With r2SCAN, we obtain for brannerite-type CuV2O6 (C2/m) a net magnetization of 0.00 μB/atom.
With r²SCAN+rVV10, we obtain for Te15Br2Cl2 (C2) a heat of formation of -0.12 eV atom⁻¹.
With HSE06+D3, we obtain for BiSeI (Pnma) a calculated minimum direct band gap of 2.17 eV, a calculated band gap in the presence of spin-orbit coupling of 1.39 eV, a ρ of 7.53 g cm⁻³ and an energy relative to the most stable decomposition products of -32 meV atom⁻¹. When it is measured, the band gap is 1.29 eV (powder, diffuse reflectance) and the density is 7.16 g/cm³ (298 K, X-ray). When BiSeI (Pnma) is measured, the smallest direct gap is 1.39 eV (film, room-temperature photoluminescence peak).
With r2SCAN, we obtain for BeF2 (I-43m) a ρ of 1.63 g cm⁻³, an energy relative to the most stable decomposition products of 15 meV atom⁻¹ and an energy of cohesion of 5.34 eV atom⁻¹. As measured, BeF2 (amorphous, glass) has a density of 1.982 g/cm³. As measured, BeF2 (phase not stated) has a cohesive energy of 5.13 eV per atom (heats of formation).
Calculations on NbO2F (P6/mmm) with r2SCAN yield a heat of formation of -2.94 eV atom⁻¹.
Calculations on cesium chromium oxide (Cs2CrO3) (C2/c) with r²SCAN+U (remark: the magnetic order is undecided) yield a net magnetization of 0.33 μB/atom.
Calculations on potassium cadmium arsenide (KCd4As3) (R-3m) with r2SCAN yield a net magnetization of 0.00 μB/atom.
Calculations on cobalt iron fluoride (CoFeF6) (P21/c) (transition: Néel) with r²SCAN+U fit to orders, Monte Carlo yield an antiferromagnetic ordering temperature T_N by total-energy mapping of 409 K.
Calculations on silver iron chloride (Ag2FeCl4) (I-42m) with r²SCAN+U (remark: the magnetic order is undecided) yield a maximum local magnetic moment of 3.51 μB, a saturation magnetic polarisation Js of 0.24 T and an energetic preference for ferromagnetism over the lowest-lying alternative ordering of 0.0 meV per magnetic atom.
With PBE, we obtain for Li7O2Br3 (Cmmm) a heat of formation of -1.65 eV atom⁻¹.
With PBEsol, quasi-harmonic to first order, we obtain for lithium tantalum oxide (Li5TaO5) (I-4) a mean linear thermal expansivity at 300 K calculated with the PBEsol functional of 21.3 ppm/K, an average Grüneisen parameter at 300 K (PBEsol) of 1.60 and an isochoric thermal pressure coefficient at 300 K calculated with the PBEsol functional of 5.52 MPa/K.
Calculations on cobalt manganese oxide (CoMnO2) (P21/c) with HSE06 yield a net magnetization of 0.00 μB/atom.
With r²SCAN+rVV10, we obtain for lutetium beryllium selenide (Lu2BeSe4) (Fd-3m) a calculated bandgap of 0.62 eV.
With PBE, we obtain for cubic double perovskite Sr2AlTaO6 a net magnetization of 0.00 μB/atom.
Calculations on As2O3 (P-1) with r²SCAN+D4 yield a net magnetization of 0.00 μB/atom.
With r2SCAN, we obtain for SrAgP (P-6m2) a volume per atom of 23.6 A^3/atom. As measured, SrAgP (P63/mmc) has a volume of 23.09 Å³/atom (diffraction).
With r²SCAN+U, we obtain for Fe3O4F (Cc) a maximum local magnetic moment of 3.90 μB, a saturation magnetic polarisation Js of 0.00 T and an energetic preference for ferromagnetism over the lowest-lying alternative ordering of -212 meV per magnetic atom.
With r²SCAN+U, we obtain for copper titanium fluoride (Cu2TiF8) (P-1) a net magnetization of 0.00 μB/atom.
Calculations on K2TiF6 (P-3m1) with PBE yield a calculated minimum direct band gap of 4.90 eV.
Calculations on potassium silver fluoride (KAg4F4) (I4/m) with r2SCAN yield a ρ of 6.63 g cm⁻³, an energy of cohesion of 3.24 eV atom⁻¹ and an electronic density of states at the Fermi level N(EF) of 0.059 per eV per atom.
Calculations on intermetallic UZrIr6 (P4/mmm) with r2SCAN yield a heat of formation of -0.77 eV atom⁻¹.
Calculations on arsenopyrite-type FeAsSe with r2SCAN yield a shear elastic modulus of 111.9 GPa and an E-modulus of 263 GPa.
With PBE, we obtain for copper manganese vanadium chloride (Cu2MnVCl6) (R-3) a volume per atom of 20.6 A^3/atom.
Calculations on Li4Fe3O8 (P4132) with r²SCAN+U yield a heat of formation of -1.72 eV atom⁻¹.